DFT results

SnPbF4 (P4/mmm, tetragonal) by DFT-PBEsol => Debye temperature derived from elastic moduli 243.6 K
RbSn4P3O12 (F-43c) by MACE-MPA-0 (machine-learned potential) => Debye temperature derived from elastic moduli 240.3 K
CoCuSn2 (P-3m1, trigonal) by DFT-PBEsol => Debye temperature derived from elastic moduli 302.2 K
HfTi3N4 (Pm-3m) by SevenNet-l3i5 (machine-learned potential) => Debye temperature derived from elastic moduli 643.1 K
AlInN2 (P-4m2) by DFT-PBE => Debye temperature derived from elastic moduli 538.2 K
Al4AsSb3 (Cm, monoclinic) by SevenNet-0 (machine-learned potential) => Debye temperature derived from elastic moduli 241.2 K
GaAl4P5 (Imm2, orthorhombic) by PET-OMAD-S+D3(BJ) (machine-learned potential) => Debye temperature derived from elastic moduli 481.7 K
PbSbAsO6 (P312, trigonal) by MACE-MPA-0 (machine-learned potential) => Debye temperature derived from elastic moduli 370.3 K
In3GaAs2Sb2 (Cm) by PET-MAD-S 1.6 (machine-learned potential) => Debye temperature derived from elastic moduli 224.2 K
HfTiMo2O8 (P2, monoclinic) by MACE-MPA-0 (machine-learned potential) => Debye temperature derived from elastic moduli 343.1 K
PtBi2 (I4/mmm, tetragonal) by DFT-PBEsol => Debye temperature derived from elastic moduli 129.7 K; vs measured: PtBi2 (cubic beta phase, Pa-3): Debye temperature 199 K (single crystal, calorimetric, relaxation calorimetry)
InGaS3 (Cc) by DFT-PBEsol => Debye temperature derived from elastic moduli 237.1 K
Sc3Al2N5 (C2/m, monoclinic) by PET-MAD-S 1.6 (machine-learned potential) => Debye temperature derived from elastic moduli 958.1 K
Pb2SeS (P4/mmm, tetragonal) by AM05 => Debye temperature derived from elastic moduli 214.8 K
In4NPAs2 (Cm) by PET-OMat-S (machine-learned potential) => Debye temperature derived from elastic moduli 262.5 K
HfZrN2 (P4/mmm) by DFT (LDA) => Debye temperature derived from elastic moduli 588.4 K